Simulation summary

* SnGeSi2O8 (#5): MACE-MPA-0 (machine-learned potential) bulk modulus 18 GPa
* W2MoS6, neutral sulfur monovacancy (V(S)) (next to 3 W) in a sheet, 27-atom cell: DFT (PBE) ionization potential 5.7 eV
* GeSi2 (#119), neutral silicon interstitial (Si(i)), 30-atom cell, Si-rich: DFT (PBE) formation enthalpy 3.7 eV
* WMo2 (#69), (100) face, 7.8 Å film: DFT (r2SCAN) WF 4.0 eV
* Pt5S2Se8 (C2/m), sheet, 1 layer: optB88-vdW E_vac − E_CBM 4.4 eV
* α-VSO5 (#85): hybrid DFT (HSE06) calculated occupied-unoccupied gap 3.247 eV, largest local spin magnetic moment μ_spin 1.074 μ_B
* CdHgZn2S4 (#8): PBE+D3 harmonic mean of the directional hole effective masses 0.337 m_0
* pseudobrookite-type MgTi2O5: DFT (PBEsol) formation enthalpy -3.1 eV per atom; vs experimental value: formation enthalpy = -2509 kJ/mol, or -3.251 eV/atom (298 K, NIST-JANAF thermochemical tables)
* sphalerite-type CdSe: hybrid DFT (HSE06) calculated minimum direct band gap 1.601 eV; vs experimental value: band gap = 1.7 eV (sphalerite, 300 K, direct)
* CdZn2S2Se (#44), (100) face, 4.0 Å film: DFT (PBE) ionization potential 5.8 eV
* GeSiCSn (#160), (11-20) face, 9.3 Å film: DFT (PBE) WF 4.5 eV
* Li8Pt8ZnGa15 (#216): DFT (PBE) average DOS within approximately ±0.4 eV of the Fermi level 0.234 states/eV per atom